Cs2CeCl6 (P-3m1): calculated and measured properties

Lattice constant a. Measurements give 7.476 Å (K2GeF6 type). Calculations give 7.599 Å with HSE06.

Volume. Measurements give 32.48 Å³/atom (diffraction). Calculations give 34.35 Å³/atom with HSE06, 33.19 Å³/atom with SG4, 31.78 Å³/atom with PBEsol, 35.47 Å³/atom with PET-OMat-S (machine-learned potential), 31.71 Å³/atom with r2SCAN+rVV10, 33.02 Å³/atom with MACE-MPA-0+D3(BJ) (machine-learned potential), 31.65 Å³/atom with the RPA on the volume (on PBEsol's orbitals), 31.21 Å³/atom with OFR2, 33.26 Å³/atom with r2SCAN and 29.52 Å³/atom with PBEsol+D3(BJ).

Lattice constant c. In the lab it is 6.039 Å (K2GeF6 type). Calculations give 6.183 Å with HSE06.